Simulation summary

According to PET-MAD-S 1.6 (machine-learned potential), Hf2ZrPd3Zn6 (space group Imm2) has a bulk elastic modulus of 128 GPa.
At the HSE06 hybrid DFT level, Cu4TiSe4 (space group I-42m) shows a computed direct band gap of 2.462 eV. Experimentally, Cu4TiSe4 (cubic, sulvanite-related 2x2x2 superstructure, F-43c) has a smallest direct gap of 1.31 eV (powder, diffuse reflectance).
According to HSE06 hybrid DFT, SrCaMgTe3 (space group C2/c) has a computed Eg of 2.5 eV.
At the DFT (PBEsol) level, L1₂-ordered Pt3Ag (remark: doubtful) shows a mean density of states in a window of roughly ±0.2 eV centred on EF of 0.913 states/eV per atom.
According to DFT (PBEsol), Zn2ZrO4 (space group Imma) has a frequency of the lowest Γ-point optical mode (negative values denote imaginary frequencies) of 39.36 1/cm.
According to rev-vdW-DF2, ScCuSe2 (space group R-3m) has a V/N of 25 Å^3/atom.
At the DFT (PBEsol) level, BaCaSe2 (space group R-3m) shows a highest zone-center phonon frequency of the computed cell of 206.7 1/cm.
At the PET-MAD-S 1.6 (machine-learned potential) level, Al3Zn5P4 (space group Cm) (remark: doubtful: it relaxed to a cell whose proportions differ from the given one's by over 8%) shows an isotropic aggregate VS of 2.317 km s⁻¹ and a Debye characteristic temperature from elastic data of 304.8 K.
According to DFT-LDA, Sc6SiGeC2 (space group Fm-3m) (remark: doubtful: it includes the strain energy of another functional's geometry) has a mixing energy relative to Sc3SiC and Sc3GeC in the Pm-3m structure of 0.006 meV per atom.
According to TASK, SnZnHg4Se4Te2 (space group Cm) (under 4 GPa) has a computed direct band gap of 1.099 eV.
At the DFT-LDA level, Ti3NbN (space group Pm-3m) shows a computed Eg of 0.0 eV.
At the DFT (PBEsol) level, CuInSn (space group P4/nmm) shows a ⟨ρλ⟩ (orientational average) of 10.08 10⁻¹⁶ Ω m², a resistivity–mean free path product in the basal plane of 9.737 10⁻¹⁶ Ω m², a ρλ figure of merit for c-axis transport of 10.83 10⁻¹⁶ Ω m², a Poisson's ratio νH in the Hill approximation of 0.336, a speed of sound (longitudinal, polycrystalline) of 3.681 km s⁻¹ and an isotropic aggregate VS of 1.829 km s⁻¹.
According to HSE06 hybrid DFT, Sr3Ca3GeO8 (space group C2/m) (+3% equibiaxial strain in (001), other strain components zero) has a computed direct band gap of 3.539 eV.
At the r2SCAN meta-GGA level, AlBP2 (space group R3m) (under 8 GPa) shows a cell parameter a of 3.439 Å, a lattice constant c of 17.56 Å, a density of 2.762 g/cm3, an avg. NN distance rNN of 2.045 Å, a shortest P–neighbor distance in the first coordination shell of 1.942 Å and a distance from P to its farthest first-shell neighbor of 2.316 Å.
At the DFT-LDA level, KLiZnTe2 (space group P3m1) shows a harmonic mean of the directional hole effective masses of 0.365 mₑ.
At the DFT (PBEsol) level, Cu4Zn2Si2SeS7 (space group Pm) (remark: doubtful) shows a one-third of the trace of the high-frequency dielectric tensor of 7.890 and a directionally averaged long-wavelength refractive index of 2.809.